First-principles data

| compound | space group | case | method | remark | result | lab value |
|---|---|---|---|---|---|---|
| InPd2La | P6_3/mmc | under an applied pressure of 8 GPa | r²SCAN | - | relative volume change -7.198 % | - |
| Ruddlesden-Popper SnSr2O4 | I4/mmm | ε_biax = +1.6% in the (110) plane | GGA-PBEsol | - | electron band mass 0.34 m_0 | - |
| ordered Sn0.5GeSi1.5N4 | Pm | under an applied pressure of 15 GPa | SCAN | - | electron band mass 0.44 m_0 | - |
| m-HfO2 | - | uniaxial strain ∥ [100]: +3% | GGA-PBE | doubtful | shortest O nearest-neighbour distance 2.073 Å | - |
| ordered Mg0.5Zn0.5O | P-4m2 | ε_biax = -3% in the (001) plane | rigid-ion Morse (force field) | - | volume per atom 11.7 Å³ per atom | - |
| Sn8AuNi | C222 | uniaxial strain ∥ [001]: +3% | PET-OMAD-S (machine-learned potential) | - | ΔE vs. the undeformed cell 4.854 meV/atom; uniaxial stress σ (positive in tension) 2.162 GPa | - |
| CoFe | P2/c | - | EAM (force field) | - | volume per atom 11.4 Å³ per atom | CoFe (Pm-3m): volume 11.66 Å³/atom (diffraction) |
| AgO4I | I-42m | ε_biax = -1% in the (001) plane | PBE+D3(BJ) | doubtful: the gap is so narrow that the bands may be crossed or inverted | calculated band gap E_g 0.05 eV | unstrained AgO4I (I41/a): band gap 1.69 eV (direct) |
| CuInF4 | Cmmm | +5.4% shear strain between [010] and [100] | GGA-PBE | - | maximum local spin moment 0.147 Bohr magnetons; ΔE vs. the undeformed cell 0.818 meV/atom; shearing stress (τ) 0.329 GPa | - |
| SnSi5C6 | P3m1 | -2.4% biaxial strain in the (0001) plane | PBE+D3 | - | hole effective mass (harmonic mean over directions) 0.611 m_0; ΔE vs. the undeformed cell 22.15 meV/atom; ⟨σ_∥⟩ (tension positive) -13.77 GPa | - |
| TaBiBa2O6 | R-3 | uniaxial strain ∥ [1-100]: +2%, transverse dimensions constant | GGA-PBE | doubtful: the cells may differ in a second way, such as a distortion that only some of them made, so their differences needn't come from the stated change | calculated band gap E_g 2.50 eV | TaBiBa2O6 (R-3): band gap 3.2 eV (film, 40 nm, optical absorption) |
| Ti2WSiO8 | Pm | at the lattice parameters of WHf2SiO8 | WC | - | density of states within about 0.4 eV of the Fermi energy 0.433 states/eV per atom | - |
| CdAu2Ca | Fm-3m | - | PET-OMat-S (machine-learned potential) | - | longitudinal wave velocity of the polycrystalline aggregate 2.826 km/s; transverse elastic wave velocity in the polycrystal 1.241 km/s; Debye characteristic temperature from elastic data 149.2 K | - |
| MoS2 | - | freestanding sheet | PBE0@PBE | - | calculated band gap E_g 2.98 eV | - |
| Co5Rh2Ru2Ta3 | Pmm2 | ε_biax = +3% in the (001) plane | MACE-MPA-0 (machine-learned potential) | - | ΔE vs. the undeformed cell 20.79 meV/atom; ⟨σ_∥⟩ (tension positive) 7.377 GPa | - |
| Nd2S3 | P-3m1 | - | GGA-PBEsol | - | density 5.412 g cm⁻³; ⟨d_NN⟩ 2.766 Å; unit-cell edge length a 4.454 Å; c-axis lattice parameter 6.870 Å; mean distance between the S site and its first-shell neighbors 2.861 Å | Nd2S3 (orthorhombic, Pnma): density 5.46 g/cm³ (298 K) |
| Sn3SiGe2 | Imm2 | ε_biax = +2% in the (001) plane | GGA-PBEsol | - | calculated band gap E_g 0.00 eV | - |
| GeSi2 | Cm | +2% uniaxial strain along [010], other dimensions held | Tersoff (force field) | - | ΔE vs. the undeformed cell 4.367 meV/atom; uniaxial stress σ (positive in tension) 3.337 GPa | - |
| SnSiO4 | C2 | +0.8% uniaxial strain along [010] | DFT-LDA | - | volume per atom 15.7 Å³ per atom | - |
| Ti5NbC2N2 | C2 | +2% biaxial (001) strain at constant perpendicular cell length | r²SCAN | - | density of states within about 0.2 eV of the Fermi energy 0.604 states/eV per atom; ΔE vs. the undeformed cell 15.39 meV/atom; ⟨σ_∥⟩ (tension positive) 10.28 GPa | - |
| TaCrAlC | P63mc | - | GGA-PBE | doubtful: it includes the strain energy of another functional's geometry | enthalpy of formation -0.33 eV/atom | - |
| AlN | P-6m2 | - | GW (G0W0 from PBE) | - | calculated lowest direct band-gap energy E_dir 2.849 eV | AlN (F-43m): smallest direct gap 5.93 eV (film, spectroscopic ellipsometry) |
| SnPbI4 | - | freestanding sheet | SCAN | - | E_vac − E_VBM 6.33 eV | - |
| ordered SnGe0.5Si1.5N4 | Pm | uniaxial strain ∥ [001]: -1.2% | GGA-PBE | - | ΔE vs. the undeformed cell 1.097 meV/atom; uniaxial stress σ (positive in tension) -1.968 GPa | - |